Experiment gives Ti (P63/mmc) a volume of 17.66 Å³/atom (diffraction). PBEsol predicts that Ti in Fm-3m has a volume of 17 Å³/atom.
PET-OMat-S (machine-learned potential) predicts that Nb2TiHf3N6 in P-3m1 has an elastic constant C44 of 176.2 GPa, a Poisson's ratio (Hill average) of 0.291, a longitudinal speed of sound in a polycrystal of 6.425 km/s, a transverse speed of sound in a polycrystal of 3.489 km/s and an elastic Debye temperature of 518.7 K.
CHGNet 0.3.0 (machine-learned potential) gives ZnPr2O4 in I4/mmm a lowest optical phonon at the zone centre (negative if imaginary) of 78.22 cm⁻¹.
PBE predicts that Nb2CN in Imm2 (+0.5% biaxial strain in the (001) plane) has a lattice constant a of 3.022 Å, a lattice constant b of 5.763 Å, a lattice constant c of 5.194 Å, a density of 7.776 g/cm³, a mean distance to the nearest neighbour of 2.236 Å and a shortest distance from C to its first shell of neighbours of 2.248 Å.
r²SCAN predicts that hcp Zn in P63/mmc has a density of states within about 0.2 eV of the Fermi level of 0.169 states/eV per atom and a mean Fermi velocity of 15.00 10⁵ m/s.
LAK predicts that GaCa4Sb in R-3m (remark: doubtful: it includes the strain energy of another functional's geometry) has a formation energy of -0.6 eV/atom.
LAK predicts that Rb2CsScF6 in I4/m (+1.2% biaxial strain in the (110) plane) (remark: doubtful) has a hole mass (harmonic mean over directions) of 3.473 m_e.
PBE gives a free-standing 2D crystal of SnCl2 (on the lattice of PbCl2) a mean distance to the nearest neighbour of 2.908 Å, a height between the outermost atoms of 2.859 Å and a mean distance from the Sn site to its 6 nearest neighbours of 2.908 Å.
HSE06 gives ordered Ge0.75Si0.25 in R3m (-1% biaxial strain in the (10-10) plane) a theoretical band gap of 0.9 eV.
PBE gives Bi2Pd4ZrCa in R-3m (+1% biaxial strain in the (0001) plane) a density of states within about 0.2 eV of the Fermi level of 0.266 states/eV per atom.
PBE predicts that Ga9In2YN12 in P1 (+3% biaxial strain in the (010) plane) has a volume of 13 Å³/atom.
PW91 gives TaAgO3 in Cmcm a formation energy of -2.0 eV/atom.
EAM (force field) gives TiTa in Cmmm (+1% biaxial strain in the (010) plane) a volume of 18 Å³/atom.
optB86b-vdW gives a sheet of HfSn3Se6S2 (remark: doubtful: the gap is so narrow that the bands may be inverted) a mean electron effective mass of 0.37 m_e.
MACE-MPA-0 (machine-learned potential) predicts that EuZn2CSe in P3m1 (-1% biaxial strain in the (0001) plane) has a volume of 18 Å³/atom.
PET-OMAD-S (machine-learned potential) gives GaInPAs in P3m1 (-2.4% biaxial strain in the (0001) plane) a lowest optical phonon at the zone centre (negative if imaginary) of 46.89 cm⁻¹.
PBE predicts that Cs3Bi in P63/mmc (remark: doubtful: the average over energy may be far from the value at the Fermi level itself, and can even change the other way) has a density of states within about 0.2 eV of the Fermi level of 0.121 states/eV per atom.
PBEsol gives NiAl in P-6m2 a density of states within about 0.2 eV of the Fermi level of 0.380 states/eV per atom and a mean Fermi velocity of 6.235 10⁵ m/s.
PBE gives NbTaNa2O6 in R3 (-3% biaxial strain in the (0001) plane) a lattice constant a of 5.377 Å, a lattice constant c of 14.15 Å, a density of 5.845 g/cm³, a mean distance to the nearest neighbour of 1.988 Å, a shortest distance from Ta to its first shell of neighbours of 1.906 Å and a longest distance from Ta to its first shell of neighbours of 2.089 Å.
r²SCAN gives Ir3Ge7-type Mo3Sb7 a theoretical band gap of 0.0 eV.
MACE-MPA-0 (machine-learned potential) gives RuAlO3 in Pm-3m (remark: not the ground state) a shear modulus (Hill average) of 82.67 GPa, a Young's modulus (Hill average) of 215.8 GPa, an elastic constant C11 of 310.3 GPa, an elastic constant C12 of 121.9 GPa, an elastic constant C44 of 75.78 GPa and a Poisson's ratio (Hill average) of 0.305.
r²SCAN gives TiSiO4 in Cmmm (-0.5% biaxial strain in the (001) plane) a mean electron effective mass of 0.93 m_e.
Experiment gives unstrained Si (Fd-3m) a volume of 20.02 Å³/atom (298 K, diffraction). SCC-DFTB (tight binding) gives R8 Si (+1% biaxial strain in the (0001) plane) a volume of 18 Å³/atom.
r2SCAN+rVV10 predicts that TiPI in P3m1 has a hole mass (harmonic mean over directions) of 0.462 m_e.
PET-OMAD-S (machine-learned potential) gives ordered Hf0.75Zr0.25O2 in P-4m2 a volume of 11 Å³/atom.
PBEsol+D3(BJ) gives a free-standing 2D crystal of InBi2SbS6 (remark: doubtful) an electron affinity of 5.2 eV.
AM05 predicts that rock-salt AgF in Fm-3m (+0.5% biaxial strain in the (110) plane) has a mean Fermi velocity of 2.113 10⁵ m/s, an energy relative to the unstrained cell of -0.028 meV/atom and a mean in-plane stress, positive in tension of -0.177 GPa.
HSE06@PBE predicts that ordered Ge0.75Si0.25O2 in P2/m (+2% biaxial strain in the (100) plane, other dimensions held) has a theoretical smallest direct gap of 3.615 eV.
PBE gives MoRu in P3m1 a volume of 15 Å³/atom.
PBEsol gives a free-standing 2D crystal of GaSe an ionization energy of 5.9 eV.
PET-OMat-S (machine-learned potential) predicts that V2NbMoO8 in Pm (remark: doubtful: it relaxed to a cell whose proportions differ from the given one's by over 8%) has a lowest optical phonon at the zone centre (negative if imaginary) of -253.7 cm⁻¹.
LDA gives ordered Hg0.5Zn0.5S in P3m1 (-1.2% biaxial strain in the (0001) plane) a volume of 21 Å³/atom.